DFT results

| Crystal | Space group | System | Functional | Remark | net magnetic moment μ [Bohr magnetons per atom] | expt. |
|---|---|---|---|---|---|---|
| SnVS₂Se₂ | - | two-dimensional crystal | WC | - | 0.09 | - |
| CoPd | Pm-3m, no. 221 | - | DFT-r2SCAN | - | 1.20 | CoPd (alloy, Fm-3m): saturation moment per atom 1.165 μB (magnetic induction) |
| Ni3Sn | R-3m | - | DFT (LDA) | - | 0.22 | - |
| PtNi₅ | Pmmm, no. 47 | -3% axial strain in the [001] direction | DFT-PBEsol | - | 0.61 | - |
| Ba2MnMoO6 | I4/mmm | - | DFT-HSE06 | not the ground state | 0.50 | - |
| K₂FeCoSe₄ | C2, no. 5 | (001) in-plane biaxial strain of -1.2% | DFT-PBE | - | 0.13 | - |
| Heusler MnFe₂Ge | - | - | DFT-PBE | not the ground state | 0.75 | MnFe2Ge (hexagonal DO19, P63/mmc): saturation moment per atom 1.212 μB (5 K, vibrating sample magnetometry) |
| Mn2W2O7 | C2/m | - | DFT-r2SCAN | - | 0.00 | - |